Simulation summary

crystal; symmetry; case; method; remark; result; lab value
ordered SnS1.5Te0.5; Ima2; Cl incorporated on the S sublattice (Cl_{S}) (site 1 of 2), 1/12 substitution; MACE-MPA-0 (machine-learned potential); -; substitution energy -0.84 eV; -
wolframite NiWO4(001); -; 5.0-Å-thick slab; SevenNet-l3i5 (machine-learned potential); -; surface energy 1.09 J/m²; -
PtHg2GaPb2; R-3m; Ge incorporated on the Ga sublattice (Ge_{Ga}), 1/4 substitution; DFT-r2SCAN; doubtful: it includes the strain energy of another functional's geometry; substitution energy 0.55 eV; -
Ti2SiGe; P2/m; (110) surface, 9.1 Å film; DFT-PBE; -; density of states within about 0.2 eV of the Fermi level 0.768 states/eV per atom; -
Y3Ru(010); Pnma; 4.5-Å-thick slab; DFT-PBEsol; -; "mean distance to the nearest neighbour 2.697 Å; distance between the film's outermost nuclei 3.453 Å; shortest distance between two atoms 2.673 Å"; -
CuAu-ordered In0.5Ga0.5P; P-4m2; neutral Ga vacancy (V_{Ga}), 32-atom supercell, elemental reference states; MS2; doubtful: it includes the strain energy of another functional's geometry; formation energy 4.84 eV; -
MnSb2F12; -; two-dimensional crystal; DFT-r2SCAN; -; electron affinity 5.64 eV; -
Hf2CSn MAX phase; -; -; DFT-r2SCAN; -; "lattice constant a 3.333 Å; lattice constant c 14.35 Å"; a = 3.32, c = 14.388 Å
Y3SiF5; P-62m; neutral Y vacancy (V_{Y}), simulation box of 27 atoms; DFT-r2SCAN; -; largest spin moment on one atom 0.100 μB; -
CuPt-ordered InAs0.5Sb0.5; -; Sn incorporated on the Sb sublattice (Sn_{Sb}), 1/7 substitution; DFT-PBEsol; -; "lattice constant a 4.437 Å; lattice constant c 22.05 Å; mean distance from the doped site to its 4 nearest neighbours 2.753 Å; change in volume per atom -0.137 %"; -
HfTe2; P-3m1; two-dimensional crystal, 4L; optB88-vdW; -; work function 4.98 eV; -
chalcopyrite CdSnP2; I-42d; (110) surface, 6.3 Å film; HSE06@PBE; -; computed band gap 1.14 eV; bulk CdSnP2 (I-42d): band gap = 1.16 eV (300 K, reflectance spectra)
O1-NiO2; P-3m1; sheet, 1 layer; DFT-HSE06; -; ionization energy 9.82 eV; -
Pt3Te2; I4/mmm; two-dimensional crystal, 3L; PBE+D3(BJ); -; work function 3.76 eV; -
orthorhombic TlI; -; two-dimensional crystal, 2L; HSE06@PBE; -; computed band gap 2.90 eV; bulk TlI (Cmcm): band gap = 2.79 eV
Al5In3P4As4; P1; -; DFT-PBE; -; electron effective mass 0.11 electron masses; -
ordered MoS1.5Se0.5; C2/m; -; LDA (VWN); -; computed smallest direct gap 1.449 eV; -
In3Se2S; Cm; two-dimensional crystal, 2L; optB88-vdW; -; ionization energy 6.04 eV; -
AgO4I; I-42m; S incorporated on the I sublattice (S_{I}), 1/4 substitution; r²SCAN+rVV10; doubtful; "net spin moment of the cell 1 μB; largest spin moment on one atom 0.147 μB"; -
Nb2O5; P2_1/m; two-dimensional crystal, thickness 1 layer; PBE+D3(BJ); -; cleavage energy 0.53 J/m²; -
Cu6Zn; C2/m; (100) surface, 5.1 Å film; PBEsol+D3(BJ); doubtful; density of states within about 0.2 eV of the Fermi level 0.281 states/eV per atom; -
W2MoS4Se2; Cm; -; DFT (LDA); -; electron effective mass 0.58 electron masses; -
NbWS4; Pm; sheet, 2 layers; DFT (LDA); -; density of states within about 0.2 eV of the Fermi level 0.491 states/eV per atom; -
Sb2SeTe2; Cm; two-dimensional crystal, thickness 1 layer; r²SCAN+rVV10; -; computed band gap 0.85 eV; bulk Sb2SeTe2 (alloy, R-3m): band gap = 0.24 eV (300 K, infrared transmission)
Cd3ZnS2Se2(010); Cm; 6.3-Å-thick slab; DFT-PBE; -; ionization energy 5.76 eV; -
In2Ga3As3N2; C2; -; DFT-r2SCAN; -; volume 19.3 Å³ per atom; -
Sn2SiGe3(010); Cm; film thickness: 6.3 Å, termination: H; DFT-PBE; -; electron affinity 3.12 eV; -
MnBi2Te4; R-3m; sheet, 2 layers; DFT (LDA); not the ground state; ionization energy 4.74 eV; -
Ta2WSi6; C222; (001) surface, 13.0 Å film; DFT-PBEsol; -; "mean distance to the nearest neighbour 2.540 Å; distance between the film's outermost nuclei 10.99 Å; shortest distance between two atoms 2.508 Å"; -
IrPtO4(100); Cmmm; 6.4-Å-thick slab; MACE-MPA-0 (machine-learned potential); -; surface energy 0.91 J/m²; -
ScInAl2N4; I-4; neutral Sc antisite on the In site (Sc_{In}), 32-atom supercell, elemental reference states; DFT-PBEsol; -; formation energy -3.14 eV; -
Li2PtGa(110); F-43m; 4.2-Å-thick slab; DFT-PBEsol; -; surface energy 0.91 J/m²; -